SrPd$_{5}$ in P6/mmm, #191 by PBEsol => formation enthalpy -0.34 eV per atom
zinc-blende ZnSe(110) slab, slab thickness = 12.0 Å by PBE => ionisation energy 5.86 eV [measured: ionisation energy 6.82 eV ((110) face)]
FeCoNi(010) slab in Imm2, #44, slab thickness = 8.8 Å by PBE => density of states within about 0.2 eV of the Fermi energy 1.174 states/eV per atom, spin polarization ratio near the Fermi energy -70.71 %, maximum spin magnetic moment on a single atom 2.836 μB
ordered TiSi$_{0.5}$Ge$_{0.5}$(100) slab in Pmn2$_{1}$, #31, slab thickness = 3.7 Å by PBEsol => density of states within about 0.2 eV of the Fermi energy 0.943 states/eV per atom
SrAuBi in P6$_{3}$/mmc, #194 by SevenNet-0 (machine-learned potential) => V/N 31.0 A^3/atom [measured: volume 28.80 Å³/atom (diffraction)]
InGaAlN$_{3}$(001) slab in P2$_{1}$, #4, slab thickness = 4.9 Å by PBEsol => electron affinity 4.58 eV
TaWN$_{2}$ in Pmm2, #25, neutral vacant Ta site (site 1 of 2), 24-atom simulation cell by PBE => density of states within about 0.4 eV of the Fermi energy 0.244 states/eV per atom
ordered AlP$_{0.8}$As$_{0.2}$ in I$\bar{4}$, #82 by revTPSS (remark: doubtful: it includes the strain energy of another functional's geometry) => formation enthalpy -0.56 eV per atom
SrMg$_{2}$Bi$_{2}$ in P$\bar{3}$m1, #164 by PBEsol => calculated minimum vertical band gap 0.493 eV
CaMg$_{2}$Sb$_{2}$, (0001)-oriented film, thickness ≈ 8 Å, Pb substituted for the outermost Mg by PBEsol => electron affinity 3.20 eV
AgCu3Ni2Sn2 in Pm, neutral Sn-on-Ni antisite (site 2 of 2), 32-atom cell, from the pure elements by r²SCAN (remark: doubtful: it includes the strain energy of another functional's geometry) => formation energy 1.87 eV
WVS4 in #187 by vdW-DF-C09 => density of states within about 0.4 eV of the Fermi energy 0.334 states/eV per atom, spin polarization ratio near the Fermi energy -13.77 %, maximum spin magnetic moment on a single atom 0.551 μB